* Ir-Pt-Al compound IrPt4Al5 (#83): PET-MAD-S 1.6 (machine-learned potential) (remark: without LO-TO splitting) top optical phonon 365 cm-1
* Co-Al compound CoAl2 (#63): HSE12s volume 12 Å³/atom
* pilsenite (Bi4Te3) (R-3m): GGA-PBEsol (remark: without LO-TO splitting) top optical phonon 133 cm-1; vs experiment: Bi4Te3 (R-3m): highest zone-centre phonon 132.2 cm⁻¹ (film, 50 nm, Raman)
* ScMgLa2 (Pmm2): DFT-LDA volume 27 Å³/atom
* ordered BaZr0.5Ti0.5N2 (#99): GGA-PBEsol energy of formation -1.4 eV/atom
* Ga4AlAs4N (#1): GGA-PBEsol volume 20 Å³/atom
* La-Au-Pb compound LaAuPb (#186): GGA-PBEsol shear modulus (Hill average) 35.91 GPa, Young's modulus (Hill average) 92.28 GPa, elastic constant C11 130.2 GPa, elastic constant C12 72.05 GPa, elastic constant C13 42.26 GPa, elastic constant C33 91.26 GPa
* Cd-Pd-Au compound CdPdAu6 (#139), at 4 GPa: GGA-PBEsol (remark: doubtful) density of states within about 0.2 eV of the Fermi level 0.301 states/eV per atom